compound & space group & system & functional & remark & result & observed \\
\hline
Sn8CSi & I-4 & - & r2SCAN+SOC & - & atomic volume 28.8 Å³ per atom & - \\
Hg2SnSiAs4 & I-4 & -1% biaxial strain in the (001) plane & DFT-r2SCAN & - & softest optical mode frequency at q = 0 (negative if unstable) 24.01 cm^-1 & - \\
L12 FePt₃ & Pm3̄m & +1.5% [110] uniaxial strain & TPSS & not the ground state & magnetic moment 1.10 μB per atom & unstrained FePt3 (disordered, Fm-3m): saturation moment per atom = 1 μB (disordered by plastic deformation, 24.9 at.% Fe) \\
ZrPtS3Se & Cm & - & optB88-vdW & - & calculated lowest direct band-gap energy E_dir 0.479 eV & - \\
chalcopyrite AgInSe2 & I-42d & - & GAM & - & atomic volume 30.9 Å³ per atom & volume = 27.27 Å³/atom (diffraction) \\
Hg₃K₆O & C2/m & 3 GPa & DFT-r2SCAN & - & atomic volume 29.3 Å³ per atom & - \\
Gd₃RbS₆Tl₂ & C2/m & - & DFT-r2SCAN & - & atomic volume 27.2 Å³ per atom & - \\
CGa₃N₃Sn & Pm & - & DFT-PBEsol & - & formation energy per atom -0.16 eV atom⁻¹ & - \\
OsGa3 & P42/mnm & - & DFT-r2SCAN & without LO-TO splitting & highest optical phonon frequency at Γ 308 cm^-1 & - \\
HfAuGa & F-43m & - & PET-OMat-S (machine-learned potential) & - & bulk modulus K 124 GPa & - \\
hexagonal-diamond germanium & P6₃/mmc & shear strain of +4.5% between the [0001] and [112̄0] directions & BEEF-vdW & - & E_strain 5.494 meV per atom; shear stress 1.595 GPa & - \\
half-Heusler LiAlSn & F-43m & - & B3LYP & - & calculated band-gap energy 1.15 eV & - \\
stannite Cu2MnSnS4 & I-42m & +1% biaxial strain in the (110) plane & PBEsol+DMFT & - & largest paramagnetic-state d-shell local moment at long times 4.475 Bohr magnetons; largest equal-time local magnetic moment of any d shell 4.521 Bohr magnetons & - \\
BiNbO₄ (bismuth orthoniobate) & Cmc2₁ & - & DFT-r2SCAN & - & distance from bismuth to the furthest atom in its first coordination sphere 2.791 Å & - \\
ordered AlP₀.₂₅As₀.₇₅ & C2/m & - & PET-OMat-S (machine-learned potential) & - & bulk modulus K 85 GPa & - \\
Mg₂STe₂Zn & Imm2 & - & PET-OMat-S (machine-learned potential) & - & softest optical mode frequency at q = 0 (negative if unstable) 45.22 cm^-1 & - \\